Computed values

[PBE0] wurtzite InSb: calculated bandgap = 0.97 eV; vs measured: InSb (sphalerite, F-43m): band gap = 0.18 eV (at Γ)
[HSE12s] BaYNO (P4/mmm): calculated bandgap = 0.96 eV
[AM05] B1 CdS, +2% biaxial strain in (001), no Poisson relaxation (remark: doubtful: the gap is so narrow that the bands may be crossed or inverted): calculated bandgap = 0.06 eV; vs measured: unstrained CdS (P63mc): band gap = 2.58 eV (at 1.3 K)
[PBEsol+SOC] PtB (P4/nmm): calculated bandgap = 0.00 eV
[RS-DDH+SOC] HgZn₄Se₂Te₃ (R3m): calculated bandgap = 0.73 eV
[rMS-RPBEl] CaZrPbO₅ (P1̄): calculated bandgap = 1.82 eV
[HSE06+D3(BJ)] ZrTiSe₂S₄ (Pm): calculated bandgap = 0.95 eV
[hybrid DFT (HSE06)] Mo₈CuAg (P1̄): calculated bandgap = 0.00 eV
[hybrid DFT (HSE06)] Pb₄Cu₂SeTe₅ (P3m1): calculated bandgap = 0.00 eV
[DFT-LDA] CdSiSb2 (I-42d): calculated bandgap = 0.32 eV
[B3PW91] Cs₂AgI (R3m): calculated bandgap = 2.52 eV
[GAM] SrPdAuSiGe (C2): calculated bandgap = 0.00 eV